DFT results

Compound; Space group; System; observed; Method; Remark; Volume [Å³ per atom]
Co3CuAg4; P4/mmm; -; -; r²SCAN; -; 14.5
scandium tin nitride (Sc3Sn2N4); R-3m, rhombohedral; -; -; r²SCAN; -; 16.7
titanium zirconium oxide (Ti3ZrO); Pm-3m, cubic; -; -; r2SCAN+rVV10; -; 15.2
N-Nb2O5; C2/m, monoclinic; -3.6% (001) biaxial strain; unstrained Nb2O5 (C2/c): volume = 11.91 Å³/atom (diffraction); PET-OMat-S (machine-learned potential); -; 14.0
pyrochlore In2Si2O7; -; at p = 15 GPa; In2Si2O7 (C2/m) at ambient pressure: volume = 11.89 Å³/atom (300 K, diffraction); PET-OMat-S (machine-learned potential); -; 9.3
intermetallic FeNi2Ga; P4/mmm, tetragonal; -; -; rVV10; -; 12.0
InWN3; Pmc21; +3% biaxial strain in the (001) plane; -; PET-OMAD-S (machine-learned potential); -; 12.8
rubidium potassium copper antimonide (Rb2KCu3Sb2); R-3m, rhombohedral; -; -; vdW-DF3-opt2; -; 29.2
strontium magnesium selenide (Sr2MgSe3); P-3m1, trigonal; -; -; DFT-LDA; -; 25.6
intermetallic Au8Li; I4/mmm, tetragonal; -; -; MACE-MPA-0 (machine-learned potential); -; 17.6
intermetallic CaZn; P4/mmm, tetragonal; -; -; GGA-PBEsol; -; 23.6
potassium cerium fluoride (K2CeF6); P-62m, hexagonal; -; -; GGA-PBEsol; -; 15.1
intermetallic Ni6CuAgGa4; I4/mmm, tetragonal; -; -; r²SCAN; -; 12.1
CaAlSbS; R3m; -; -; r²SCAN; -; 30.6
α-nitrogen (N); -; -; -; HSE06+D3; doubtful: two programs disagree under rev-vdW-DF2; 21.3
intermetallic RhAu5; C2/m, monoclinic; -; -; GGA-PBEsol; -; 16.4
sodium copper nitride (Na5CuN2); I4/mmm, tetragonal; -; -; r²SCAN; -; 23.0
Sn2Cd2S3Se; P4/mmm, tetragonal; -; -; r²SCAN; -; 23.0
intermetallic MoRu4Al3; P4/mmm, tetragonal; -; -; GGA-PBEsol; -; 13.5
magnesium mercury telluride (MgHg3Te4); P-43m, cubic; -; -; r²SCAN; -; 35.1
Nb2V2Si4As3P; I4mm, tetragonal; -; -; r²SCAN; -; 15.0
EuFCl; P4/nmm, tetragonal; -1% uniaxial strain parallel to [001]; -; GGA-PBEsol; -; 18.4
intermetallic RhPd3; Cmmm, orthorhombic; -; -; GGA-PBEsol; -; 14.3
DyCuOSe; P4/nmm; -2.25% biaxial strain in the (100) plane; -; GGA-PBEsol; -; 15.4